DFT results

When ScInGaN3 [No. 156] is calculated with PBEsol0, the calculated energy gap is 3.55 eV.

We ran HSE06@PBE on InGaAlAs3 [No. 44] (using the InGaAlP3 cell parameters) and found that its calculated energy gap is 1.84 eV.

When LiBaF3 [No. 221] (at 2 GPa) is calculated with PBEsol, the calculated energy gap is 6.64 eV. In the lab, LiBaF3 (Pm-3m) at ambient pressure shows an optical gap of 10.08 eV (single crystal, VUV absorption edge).

When BAl2As3 [No. 44] is calculated with GLLB-SC, the calculated energy gap is 1.32 eV.

We ran GW (G₀W₀@LDA) on InP ((001) plane strained biaxially by -0.75%) and found that its calculated energy gap is 1.26 eV. When unstrained InP (cubic (-43m), F-43m) is measured, the band gap is 1.35 eV.

We ran GW (G₀W₀@PBEsol) on cristobalite-type BAsO4 and found that its calculated energy gap is 7.69 eV.

We ran GW (G₀W₀@PBE) on NaCl-type SrSe ((001) plane strained biaxially by +3%) and found that its calculated energy gap is 3.55 eV. Measurements on unstrained SrSe (NaCl structure, Fm-3m) find a band gap of 3.81 eV (2 K, indirect, X-Gamma).

We ran HSE06@PBE on rock-salt AgCl and found that its calculated energy gap is 2.34 eV. Experimentally, it has a band gap of 3.2 eV (rock-salt, 300 K, indirect).

We ran PBEsol on HfMoSi [No. 156] and found that its calculated energy gap is 0.00 eV.

We ran LDA on Al2NP [No. 115] and found that its calculated energy gap is 0.00 eV.

We ran PBEsol on GaAl2P2Sb [P3m1] (remark: doubtful: the gap is so narrow that the bands may be crossed or inverted) and found that its calculated energy gap is 0.14 eV.

When InAs (at 3 GPa) is calculated with HSE06, the calculated energy gap is 0.50 eV. Measurements on InAs (F-43m) at ambient pressure find a band gap of 0.35 eV (bulk).